Computed values

Compound; Symmetry; Method; Remark; Volume [Å3/atom]; observed
Cs2SnP2Se6; P21/c; r²SCAN0; -; 34.6; volume = 32.97 Å³/atom (293 K, diffraction)
rock-salt SrS; Fm-3m; optB88-vdW; -; 27.3; volume = 27.14 Å³/atom (diffraction)
L12 TaRh3; -; r²SCAN+D3; -; 14.2; volume = 14.38 Å³/atom (diffraction)
Cs2HgSn3Se8; P212121; PBE0; -; 37.0; volume = 33.20 Å³/atom (293 K, diffraction)
pyrite-type RuS2; Pa-3; optB86b-vdW; -; 14.9; volume = 14.72 Å³/atom (diffraction)
yttrium tritelluride; Cmcm; rev-vdW-DF2; -; 29.9; -
orthorhombic tantalum(V) nitride; -; r²SCAN+rVV10; -; 12.7; volume = 12.82 Å³/atom (diffraction)
hcp rhenium; P63/mmc; revTPSS; -; 14.5; volume = 14.71 Å³/atom (diffraction)
galena (lead sulfide); Fm-3m; PBE; -; 27.1; volume = 26.15 Å³/atom (diffraction)
monoclinic gallium oxide; -; MACE-MPA-0 (a learned potential that was trained on PBE), at its own relaxed structure and not DFT's; -; 10.9; volume = 10.44 Å³/atom (273 K, diffraction)
LaNiO2; P4/mmm; r²SCAN+U; -; 13.2; -
hcp scandium; -; PBEsol; -; 23.6; volume = 25.00 Å³/atom (diffraction)
Tl3TaS4; I-43m; BLYP; -; 33.2; volume = 28.20 Å³/atom (diffraction)
Co3Al2Si3O12; Ia-3d; r²SCAN+D3; D3 may have made this false; 9.3; volume = 9.40 Å³/atom (diffraction)
YCo3B2; P6/mmm; B3LYP; -; 11.2; volume = 11.01 Å³/atom (diffraction)
TmPt3; Pm-3m; PBEsol; -; 16.3; volume = 16.48 Å³/atom (diffraction)